As measured, BiCu3S3 (P212121) has a highest zone-centre phonon of 331 cm⁻¹ (film, Raman). MACE-MPA-0 (machine-learned potential) predicts that BiCu3S3 [R-3] (remark: without LO-TO splitting) has an ω_max(Γ) of 258 cm⁻¹.

DFT (PBEsol) gives an ultrathin sheet of InGaO2 (remark: doubtful) an ionization energy of 7.49 eV.

DFT-LDA predicts that 3R-molybdenum(IV) selenide [R3m] (-0.5% biaxial strain in the (0001) plane) has a V/N of 19.5 Å^3/atom.

TPSS gives VHf2NbO8 [Cmm2] a net magnetization of 0.17 Bohr magnetons per atom.

PBE+D3(BJ) gives Janus SnSSe [P3m1] a calculated density of 5.288 g/cm3, an average distance from each atom to its closest neighbor of 2.643 Å, a unit-cell parameter a of 3.754 Å, a c-axis lattice parameter of 5.911 Å and an average distance from the Sn site to its 6 nearest neighbors of 2.657 Å.

BLYP+D3 gives InGaAl2O6 [R3] (R3 order with 75% unlike pairs) (remark: doubtful: it includes the strain energy of another functional's geometry) an energy per atom referenced to the R3-ordered phase with 25% unlike pairs of 17.29 meV atom⁻¹.

DFT (PBEsol) gives YInNi2O6 [R3] (on the lattice of BiInNi2O6) a net magnetization of 0.14 Bohr magnetons per atom.

Experiment gives In0.5Ga0.5N (alloy, wurtzite, P63mc) a band gap of 1.75 eV (film, 295 K, optical absorption). rev-vdW-DF2 predicts that GaInN2 [P-62m] has a calculated band gap Eg of 0.31 eV.

rev-vdW-DF2 predicts that Al2B2N3As [Pmm2] has a ΔHf of -0.08 eV atom⁻¹.

DFT (PBEsol) predicts that Si5C4Ge [P3m1] has a V/N of 12.3 Å^3/atom.

r2SCAN meta-GGA gives CuAl3 [Cmmm] a ΔHf of -0.05 eV atom⁻¹.

HSE06 hybrid DFT gives Li8SiGeO8 [Amm2] a calculated band gap Eg of 6.32 eV.